Computed values

compound; space group; functional; volume [Å³/atom]; experiment
Nb5GaSn2; I4/mcm, no. 140; r2SCAN; 18.4; volume = 18.13 Å³/atom (diffraction)
Ni3ZnN; Pm-3m, no. 221; r2SCAN; 10.3; -
PbHf2N3; P-3m1, no. 164; r²SCAN+rVV10; 14.4; -
LiSr2AgSb2; Pmmn, no. 59; r2SCAN; 28.3; -
Zn4SbPBr2; I-4; r2SCAN; 25.9; -
Re2Pt; Pnma, no. 62; r2SCAN; 14.7; -
Na3BaYbN; P3m1, no. 156; r2SCAN; 31.7; -
SrHg(SCN)4; I222, no. 23; r2SCAN; 21.9; -
α-ZrNBr; -; rev-vdW-DF2; 21.6; volume = 21.37 Å³/atom (diffraction)
MgPt; Pm-3m, no. 221; r2SCAN; 15.4; -
LiNbO3-type ZnGeO3; -; HSE06; 9.5; -
Pb2(CN2)S; C2/m, no. 12; r²SCAN+rVV10; 20.1; -
MgHfNi2Bi2; P-4m2, no. 115; r²SCAN+rVV10; 19.7; -
RhTeCl; Pmmn, no. 59; r²SCAN+D4; 23.4; -
LiCaMg; Imma, no. 74; PBEsol; 27.1; -
TlIn3Br4; Amm2; optB86b-vdW; 32.2; -
BaBr2F; Cmce, no. 64; r²SCAN+rVV10; 27.5; -
C2H5O2N; P3_2, no. 145; vdW-DF2; 8.2; volume = 7.78 Å³/atom (153 K, diffraction)
Na2Nb4O11; Cmm2; r2SCAN; 13.0; Na2Nb4O11 (C2/c): volume = 12.01 Å³/atom (diffraction)
Sc3CBi; Pm-3m, no. 221; r2SCAN; 19.0; -
BaPdBi; P63/mmc; r2SCAN; 31.8; -
Hf2Nb3H3; P4/nmm, no. 129; r2SCAN; 13.1; -
Nb4SnB2S; P-6m2; r2SCAN; 15.3; -
Li12Zn3Al3Sn2; R3m, no. 160; r2SCAN; 15.9; -